formula, symmetry, system, functional, remark, result, experimental value
L12 Fe3Ga, -, "iridium on the gallium site, substituted fraction x = 1/8", r2SCAN, doubtful: two programs disagree under PBEsol, net spin moment of the cell 60.73 μB, -
Fe6PtPdNi4 intermetallic, "P4mm, No. 99", "silver on the nickel site (site 1 of 4), 12.5% Ag doping", TM, -, density of states within about 0.4 eV of the Fermi level 0.697 states/eV per atom; spin polarisation near the Fermi level -52.12 %; net spin moment of the cell 39.1 μB; largest spin moment on one atom 2.807 μB, -
vanadium niobium oxide (VNbO4), "Cmm2, No. 35", "(100) facet, 9.9 Å thick film", r2SCAN, -, magnetic moment 0.21 μB/atom, -
C15 TaV2, -, "magnesium on the tantalum site, substituted fraction x = 1/8", PBEsol, -, substitution energy 2.14 eV, -
tungsten ruthenium nickel silicide (W2RuNi2Si4), "P3m1, No. 156", "(11-20) facet, 7.8 Å thick film", PBEsol, -, density of states within about 0.2 eV of the Fermi level 0.525 states/eV per atom, -
CoPd7Pt intermetallic, "Imm2, No. 44", -, EAM (force field), -, bulk modulus 199 GPa, -
hafnium indium nitride (Hf3InN), "Cmcm, No. 63", -, r2SCAN, -, lattice constant a 3.328 Å; lattice constant b 11.75 Å; lattice constant c 9.048 Å, -
c-Si, -, "substitutional tellurium, substituted fraction x = 1/54", LDA, -, calculated gap between filled and empty levels 0.000 eV, -
titanium telluride (Ti2Te), "I4/mmm, No. 139", "neutral vacancy on the titanium sublattice, 27-atom supercell, Ti-rich conditions", SevenNet-0 (machine-learned potential), -, formation energy 0.66 eV, -
MnFe3Ni, I4mm, "(110) surface, 3.9 Å film", HSE06, -, density of states within about 0.2 eV of the Fermi level 0.372 states/eV per atom; spin polarisation near the Fermi level -46.53 %; largest spin moment on one atom 3.661 μB, -
CaMg5Se6, C2/m, "neutral Mg vacancy (site 3 of 3), 36-atom cell, from the pure elements", r2SCAN, -, formation energy 5.03 eV, -
AlAs3In5Sb3, "Amm2, No. 38", "(010) facet, 8.6 Å thick film", LDA, -, density of states within about 0.2 eV of the Fermi level 0.445 states/eV per atom, -
La3Co intermetallic, "Pnma, No. 62", "(001) facet, 6.5 Å thick film", PBEsol, -, density of states within about 0.2 eV of the Fermi level 1.451 states/eV per atom, -
orthorhombic antiperovskite Ba3OSi, -, "(001) facet, 11.1 Å thick film", HISS, -, calculated band gap 0.35 eV, "bulk Ba3OSi (orthorhombic inverse perovskite, Pnma): band gap = 0.62 eV (ceramic, 300 K, diffuse reflectance)"
Ca2HgI4, R-3m, "Zn substituting for Hg, 1 in 4", HSE06, -, calculated widest gap near the Fermi level 2.685 eV; calculated gap between filled and empty levels 2.685 eV, -
sodium lithium ruthenium oxide (Na2Li3RuO4), "C2, No. 5", -, HSE06, -, density 3.297 g/cm³; mean distance to the nearest neighbour 1.989 Å; lattice constant a 4.990 Å; lattice constant b 9.687 Å; lattice constant c 4.982 Å; β of the conventional cell 104.2 °, -
As3Ir2La2PRu2, "C2, No. 5", -, PBEsol, -, formation energy -0.83 eV/atom, -
calcium gold silicide (Ca3Au8Si3), "P-1, No. 2", "silver on the gold site (site 4 of 4), substituted fraction x = 1/16", r2SCAN, -, density of states within about 0.4 eV of the Fermi level 0.344 states/eV per atom, -
IrRh3 intermetallic, "Pm-3m, No. 221", "(111) facet, 6.6 Å thick film", r2SCAN+SOC, -, work function 5.13 eV, -
ClH2LiO, "Pmma, No. 51", "bromine on the chlorine site, substituted fraction x = 1/8", HSE06, -, substitution energy 0.42 eV, -
calcium lead bromide (Ca2PbBr6), "C2/m, No. 12", -, HSE06+D3, -, lattice constant a 17.91 Å; lattice constant b 4.325 Å; lattice constant c 8.194 Å; density 4.046 g/cm³; mean distance to the nearest neighbour 2.926 Å; β of the conventional cell 97.55 °, -
beta-AgAlO2, -, -, SG4, -, calculated widest gap near the Fermi level 0.727 eV; calculated gap between filled and empty levels 0.727 eV, band gap = 2.83 eV
Ti3TaCo8, R3m, "neutral Co vacancy (site 4 of 4), 36-atom cell", r2SCAN, doubtful, mean outward shift of the defect site's first shell of neighbours -0.087 Å; largest shift of a host atom 0.108 Å, -
yttrium iridium oxide (YIrO4), "P2_1/c, No. 14", "(001) facet, 7.2 Å thick film", r2SCAN, -, surface energy 1.36 J/m2, -
MgPd5Al4 intermetallic, "P4/mmm, No. 123", "(110) facet, 6.4 Å thick film", PBEsol, -, density of states within about 0.2 eV of the Fermi level 0.360 states/eV per atom, -
In2Au2Sn intermetallic, "P-3m1, No. 164", "copper on the gold site, substituted fraction x = 1/12", HSE06, doubtful: it includes the strain energy of another functional's geometry, substitution energy 0.56 eV, -
YScPd2 intermetallic, -, "film, in (110) orientation,, thickness ≈ 7 Å, Ni substituted for the outermost Pd", r2SCAN, -, density of states within about 0.2 eV of the Fermi level 0.624 states/eV per atom, -
bismuth niobium oxide (BiNbO4), "C2/c, No. 15", "(010) facet, 5.6 Å thick film", r2SCAN+D3(BJ)-ATM, -, calculated band gap 3.25 eV, bulk BiNbO4 (phase not stated): band gap = 3.5 eV
AsGa6N4P, "P3m1, No. 156", "neutral interstitial gallium, calculated in a cell of 36 atoms", LDA, -, calculated gap between filled and empty levels 0.000 eV, -
BS5Y6, "C2/m, No. 12", "(010) facet, 11.6 Å thick film", r2SCAN, -, density of states within about 0.2 eV of the Fermi level 0.453 states/eV per atom, -
Sc6Zr2Ag intermetallic, -, "film, in (10-10) orientation,, roughly 15 angstroms thick, using the ordered phase's crystallographic axes", PBEsol, -, work function 3.69 eV, -
scandium nickel gallium germanide (Sc4Ni2GaGe4), "C2/m, No. 12", "(110) facet, 7.6 Å thick film", PBEsol, -, surface energy 1.84 J/m2, -